crystal & space group & case & functional & E_form [eV atom⁻¹] & measured \\
\hline
orthorhombic Ca2VO4 & Cmce & - & r²SCAN+U+rVV10 & -3.05 & - \\
Ba(OH)2 & Cm & - & r²SCAN+rVV10 & -1.91 & Ba(OH)2 (phase not stated): formation enthalpy = -944.7 kJ/mol (298 K) \\
triclinic CdTcI2Cl4 & P-1 & - & r²SCAN+rVV10 & -0.86 & - \\
TaRe3Al4 & P4mm & - & r2SCAN & -0.36 & - \\
rhombohedral CuS & R3m & - & PBE & -0.05 & CuS (hexagonal, P63/mmc): formation enthalpy = -53 kJ/mol \\
triclinic RbTl2SbF6 & P1 & - & r²SCAN+rVV10 & -2.38 & - \\
double perovskite Sr2TmNbO6 & - & - & PBE & -3.13 & - \\
rhombohedral Y3RhAl5 & R3m & - & r2SCAN & -0.71 & - \\
orthorhombic Hg2TeO3 & Pma2 & - & r²SCAN+rVV10 & -0.69 & - \\
orthorhombic MoI2Cl & Cmcm & - & r²SCAN+U & -0.74 & - \\
rhombohedral RbZn4As3 & R-3m & - & r2SCAN & -0.37 & - \\
monoclinic Mn2O3 & C2/m & - & r²SCAN+U+rVV10 & -1.81 & Mn2O3 (Ia-3): formation enthalpy = -959.8 kJ/mol, or -1.9895 eV/atom (298 K, nonstoichiometric compound) \\
tetragonal SrRu2Si2 & I4/mmm & no spin & PBE & -0.66 & - \\
cubic CaBe6 & Pm-3m & - & PBE & 0.81 & - \\
triclinic Cs4CoFe3O8 & P1 & - & r²SCAN+U & -1.68 & - \\
EuPO3 & P-3m1 & - & r²SCAN+rVV10 & -2.79 & - \\
hexagonal Li13Cu2N5 & P6/mmm & - & r2SCAN & -0.43 & - \\
monoclinic K2FeO(PO4) & P21 & - & r²SCAN+U & -2.28 & - \\
hexagonal AcAu2 & P6/mmm & - & r2SCAN & -0.92 & - \\
Ca2CrF6 & Cmmm & - & PBE & -3.34 & - \\
hexagonal HfCo5 & P6/mmm & - & r2SCAN & -0.08 & - \\
rhombohedral NaGdTe2 & R-3m & - & r²SCAN+rVV10 & -1.55 & - \\
monoclinic Ni4SiP3 & Pm & no spin & r2SCAN & -0.42 & - \\
cristobalite-like GeSe2 & I-42d & - & r²SCAN+rVV10 & -0.30 & GeSe2 (P21/c): formation enthalpy = -102 kJ/mol (by combustion calorimetry in fluorine) \\